HSE06+D3(BJ) gives AsP5 in Cm a theoretical band gap of 0.39 eV. HSE predicts that B19 TiPt in Pmma (+1.12% shear strain between [100] and [010]) has a theoretical band gap of 0.00 eV. PBEsol+SOC gives CaFeF6 in R-3 a theoretical band gap of 0.00 eV. HSE gives Na4Ni3Pd3 in Cm a theoretical band gap of 0.00 eV. LDA predicts that β-Ge₃N₄ in P6₃/m, no. 176 (-3% biaxial strain in the (10-10) plane, other dimensions held) has a theoretical band gap of 2.79 eV. r²SCAN predicts that Al₃C₂GaO₂ in Fmm2, no. 42 (-0.8% uniaxial strain along [010]) has a theoretical band gap of 1.33 eV. HISS predicts that the barium zinc oxide Ba₃Zn₂O₅ in Immm, no. 71 has a theoretical band gap of 1.88 eV. HSE gives the barium zinc oxide BaZnO₂ in P3₁21, no. 152 (-2% uniaxial strain along [1-100]) a theoretical band gap of 3.96 eV. In the lab, Al0.75Ga0.25N (alloy, wurtzite, P63mc) shows a band gap of 5.25 eV (film, 300 K, deep-UV photoluminescence). DD-RSH-CAM gives the gallium aluminum nitride GaAl₃N₄ in P-43m, no. 215 a theoretical band gap of 5.40 eV. HSE predicts that the tantalum titanium carbide TaTi₅C₃ in P31m, no. 157 has a theoretical band gap of 0.00 eV. In the lab, unstrained C (graphite, P63/mmc) shows a band gap of 0.0 eV (0 K). rVV10 predicts that graphite (C) in P63/mmc (-1% uniaxial strain along [1-100]) has a theoretical band gap of 0.00 eV. M06 gives Ga₂SSe₂ in Imm2, no. 44 (-1% biaxial strain in the (001) plane) a theoretical band gap of 3.06 eV. MS1 predicts that MoSe₄Ta₂Te₂ in P3m1, no. 156 (-3.6% uniaxial strain along [11-20], other dimensions held) has a theoretical band gap of 0.00 eV. sX-LDA gives Ba₂OSc₂Si₂ in I4/mmm, no. 139 a theoretical band gap of 0.00 eV. HSE gives Sc2GaN3 in I4/mmm a theoretical band gap of 1.51 eV. HSE12s gives lithium niobate-type GeO₃Zn (+1.8% shear strain between [1-100] and [11-20]) a theoretical band gap of 4.15 eV. GW (G₀W₀@HSE06) predicts that CdCu₂S₃SnTe in Cm, no. 8 has a theoretical band gap of 0.68 eV. HSE gives Ag4LiI5 in R-3m a theoretical band gap of 2.21 eV. HISS predicts that GeLa₄Ru₄Si₃ in I4mm, no. 107 has a theoretical band gap of 0.00 eV. optB88-vdW predicts that Ba4H4At3Cl in I4mm has a theoretical band gap of 3.07 eV. As measured, unstrained Ag2CdGeS4 (Pna21) has a band gap of 2.32 eV (UV/vis/NIR diffuse reflectance). GGA-PBEsol predicts that Ag₂CdGeS₄ in I-42m, no. 121 (on the lattice of Ag2CdSnS4) has a theoretical band gap of 0.29 eV. HISS gives AuC₂Hf₄Si in P-6m2, no. 187 (on the lattice of Ta4AuSiC2) a theoretical band gap of 0.00 eV. LDA (VWN) predicts that Al₂As₂InN in I-4m2, no. 119 has a theoretical band gap of 0.00 eV. HSE gives the Li-Hf-Zn-In compound Li₄Hf₂ZnIn₅ in I4/mmm, no. 139 a theoretical band gap of 0.00 eV.